First-principles data

ordered In0.5Ga0.5N(11-20) surface in P3m1, 6.6 Å slab
functional: DFT (PBEsol)
remark: doubtful: it includes the strain energy of another functional's geometry
specific surface energy: 1.41 J/m^2

SnSSe in P63mc, ultrathin sheet, 1 monolayer
functional: LDA+SOC
calculated smallest direct gap: 1.240 eV

Ga5AlTe3Se3, ultrathin sheet
functional: HSEsol
remark: doubtful
conduction band minimum below the vacuum level: 3.67 eV

ReMnSb8 in P1
functional: RPBE
electronic density of states near the Fermi level (within about 0.4 eV): 0.517 states/eV per atom
spin polarization P close to the Fermi level: -8.85 %
max. atomic spin moment ms: 3.341 Bohr magnetons

ordered W0.25Mo0.75S2 in Cm, ultrathin sheet, 1 monolayer
functional: HSE06@PBE
ionization energy: 6.08 eV

3C-SiC in F-43m, neutral Si vacancy, 54-atom cell
functional: DFT (PBEsol)
average outward displacement of the defect's nearest neighbors: 0.174 Å
displacement d_max of the most displaced host atom: 0.174 Å

ordered Al2P0.5Sb0.5Bi(11-20) surface in P3m1, 10.8 Å slab
functional: DFT (PBE)
ionization energy: 4.59 eV

AlGa2N3 in P3m1, C on the N site (C(N)) (site 5 of 6), C doping level: 16.7%
functional: rSCAN
remark: doubtful
net spin magnetic moment per cell: 0.234 Bohr magnetons
max. atomic spin moment ms: 0.076 Bohr magnetons

CuCr2Se4 in I41/amd, Zn substituting for Cu, 1 in 4
functional: DFT (PBEsol)
energy of substitution: -0.55 eV

BiAsSeTe2 in R3m, ultrathin sheet, 2-layer-thick film
functional: r2SCAN meta-GGA
remark: doubtful
conduction band minimum below the vacuum level: 4.35 eV

lautite (CuAsS) in Pnma, (100) slab, 5.6 Å slab
functional: PBE+D3
remark: doubtful: it includes the strain energy of another functional's geometry
specific surface energy: 0.74 J/m^2

Si2CGe(11-20) surface in R3m, 6.9 Å slab
functional: DFT (PBEsol)
work function φ: 4.52 eV

ordered NaTa0.5Nb0.5O3 in R3
functional: DFT (PBE)
remark: doubtful
hole conductivity effective mass (directional harmonic mean): 3.394 m_e

WGeSi(110) surface in P4/mmm, 4.6 Å slab
functional: DFT (PBE)
work function φ: 4.63 eV

TaNb2V3N6 in P31m
functional: DFT-LDA
ΔHf: -1.34 eV per atom

ordered GaTe0.5Se0.25S0.25 in Cm, ultrathin sheet, 1 monolayer
functional: PBE+D3(BJ)
remark: doubtful
conduction band minimum below the vacuum level: 4.04 eV

potassium hexafluoroplatinate(IV) in P-3m1
functional: r2SCAN meta-GGA
remark: doubtful: it includes the strain energy of another functional's geometry
ΔHf: -2.37 eV per atom
measured: formation enthalpy -2055 kJ/mol (at 298 K, by solution calorimetry)

ordered Ta0.5Nb0.5Ru(110) surface in P4/mmm, 6.5 Å slab
functional: r2SCAN meta-GGA
work function φ: 4.64 eV

ordered In0.75Ga0.25Te0.875S0.125 in Amm2
functional: r2SCAN meta-GGA
ΔHf: -0.39 eV per atom

L10 NiPd(110) surface, 7.5 Å slab
functional: DFT (PBEsol)
electronic density of states near the Fermi level (within about 0.2 eV): 1.689 states/eV per atom
spin polarization P close to the Fermi level: -69.93 %
max. atomic spin moment ms: 0.842 Bohr magnetons

Ga3P2As in P3m1, neutral Ga vacancy (next to 4 P), 24-atom cell
functional: r2SCAN meta-GGA
average outward displacement of the defect's nearest neighbors: -0.026 Å
displacement d_max of the most displaced host atom: 0.131 Å

Mg2CdZn2O5 in Cm, neutral Cd-on-Zn antisite (site 1 of 2), 30-atom cell, from the pure elements
functional: DFT (PBEsol)
remark: doubtful: it relaxed to a cell whose proportions differ from the given one's by over 8%
formation enthalpy: 1.05 eV

Cu3Ba2LuO6 in P4/mmm
functional: r2SCAN meta-GGA
cell parameter a: 3.823 Å
cell parameter along the c axis: 11.93 Å
mass per unit volume: 7.014 g/cm³
⟨dNN⟩: 2.065 Å
shortest interatomic distance: 1.796 Å
measured: a = 3.84, c = 11.841 Å (diffraction)

orthorhombic nickel germanide(010) surface in Pnma, 3.5 Å slab
functional: RPBE
calculated E_gap: 0.00 eV